DFT results

Cu2HgGeS2Te2 (space group C2, #5), +2% biaxial strain in the (010) plane / MS2 (remark: doubtful: the gap is so narrow that the bands may be crossed or inverted) / calculated smallest direct gap: 0.060 eV
CdPO2Cl (space group P21/m, #11) / r2SCAN / lowest ω_opt(Γ) (< 0 if imaginary): -447.3 cm⁻¹ / average high-frequency dielectric constant: 3.926 / mean long-wavelength refractive index: 1.981
CaIrO3-type MgGeO3, +0.5% biaxial strain in the (100) plane / r2SCAN / static dielectric constant κ: 23.0; vs measured: unstrained MgGeO3 (Pbca): static permittivity = 6.8 (polycrystal, microwave dielectric measurement)
Ca2Mn2Ge2C (space group C2/m) / HSE06 / D(E) averaged from about 0.2 eV below to about 0.2 eV above E_F: 0.325 states/eV per atom / spin polarization near E_F: 23.28 % / highest spin moment of any atom: 3.598 μ_B
Mg3N2 (space group P63/mmc, #194), -0.75% biaxial strain in the (0001) plane / SG4 / mean atomic volume: 12.4 Å^3/atom
Ti2VNi (space group P4/mmm, #123) / PBEsol / D(E) averaged from about 0.2 eV below to about 0.2 eV above E_F: 1.108 states/eV per atom / ⟨v_F⟩: 3.017 10⁵ m/s / isotropic shear modulus μ (Hill approximation): 46.42 GPa / polycrystalline Young's modulus (Hill): 127.2 GPa / elastic constant C11: 199.1 GPa / elastic constant C12: 167.8 GPa
CuAgGeS2Te (space group Cm, #8), -1.5% biaxial strain in the (010) plane / HSE06 / calculated band gap E_g: 1.19 eV
Nb2PtNi (space group P4/mmm, #123) / r2SCAN / intrinsic resistivity at 300 K: 11.6 uOhm cm